DFT results

## C₁₀H₁₆CdN₂O₄S₄ [P1̄, no. 2]
r2SCAN+rVV10 results
V/N: 10.6 Å3/atom
experiment: volume 11.50 Å³/atom (294 K, diffraction)

## La₂H₂I₃Cl [P3m1, no. 156]
r2SCAN+rVV10 results
V/N: 28.0 Å3/atom

## Y₂Pt₄In₃Sn [P4̄m2, no. 115]
r2SCAN results
V/N: 21.4 Å3/atom

## Rb₂Sr₂TeO₆ [C2/m, no. 12]
r2SCAN results
V/N: 19.1 Å3/atom

## CaRhZnSi₂ [I4̄m2, no. 119]
r2SCAN results
V/N: 16.9 Å3/atom

## Ca₂Rh₃PtSn₄ [P4̄m2, no. 115]
r2SCAN results
V/N: 21.4 Å3/atom

## Fe₂MnGa [I4/mmm, no. 139]
r2SCAN results
V/N: 12.8 Å3/atom

## CsRu(SO4)2 [C2/m]
r2SCAN results
V/N: 15.3 Å3/atom

## SrPd2Sb [Pnma]
r2SCAN results
V/N: 22.6 Å3/atom

## C16H14N4O4 [P21/c]
r2SCAN+rVV10 results
V/N: 9.6 Å3/atom

## Sc₄AsTeSe₂ [P2/m, no. 10]
r2SCAN results
V/N: 21.7 Å3/atom

## Nb₂Se₃ [P3m1, no. 156]
r2SCAN+rVV10 results
V/N: 20.3 Å3/atom
experiment: Nb2Se3 (P21/m): volume 20.02 Å³/atom (diffraction)

## Sr₄Ga₂Si₅ [P2/m, no. 10]
r2SCAN results
V/N: 24.9 Å3/atom

## Ni₃Sn [Pmmn, no. 59]
r2SCAN results
V/N: 12.5 Å3/atom
experiment: Ni3Sn (Fm-3m): volume 13.37 Å³/atom (diffraction)

## La4O4Se3 [Amm2]
r2SCAN results
V/N: 21.2 Å3/atom
experiment: volume 21.02 Å³/atom (298 K, diffraction)

## La₂Ru₃RhGe₄ [P4̄m2, no. 115]
r2SCAN results
V/N: 18.8 Å3/atom

## Tl₃YbS₃ [P2₁/m, no. 11]
r2SCAN+rVV10 results
V/N: 27.7 Å3/atom

## TlTaOCl₄ [C2, no. 5]
r2SCAN+rVV10 results
V/N: 23.6 Å3/atom

## Ca₂In₁₇ [R3̄m, no. 166]
r2SCAN results
V/N: 27.0 Å3/atom

## La3PtAg [C2/m]
r2SCAN results
V/N: 29.8 Å3/atom

## Zr₂IrGa₂ [P4/mbm, no. 127]
r2SCAN results
V/N: 17.5 Å3/atom

## Sr₂PdIrO₆ [C2/m, no. 12]
r2SCAN results
V/N: 13.5 Å3/atom

## ScCrO₄ [C222₁, no. 20]
r2SCAN+U results
V/N: 12.7 Å3/atom

## Mo₂AlB₂ [P4/mbm, no. 127]
r2SCAN results
V/N: 10.8 Å3/atom

## Y₅Ir [C2/m, no. 12]
r2SCAN results
V/N: 29.1 Å3/atom

## Zr₄CoPd [P4/mcc, no. 124]
r2SCAN results
V/N: 19.2 Å3/atom

## AuF [Pnma, no. 62]
r2SCAN+rVV10 results
V/N: 14.6 Å3/atom

## Cs₂NaAu₃(CN)₆ [P6₃/mmc, no. 194]
r2SCAN results
V/N: 21.5 Å3/atom

## MgSi [Pnma, no. 62]
r2SCAN results
V/N: 18.9 Å3/atom

## NiTiO₃ [P1, no. 1]
r2SCAN+U results
V/N: 10.2 Å3/atom
experiment: NiTiO3 (R-3): volume 10.08 Å³/atom (diffraction)

## Zr₄GeC₂S [P6̄m2, no. 187]
r2SCAN results
V/N: 16.1 Å3/atom

## La₄Zn₂O [I4/mmm, no. 139]
r2SCAN results
V/N: 27.0 Å3/atom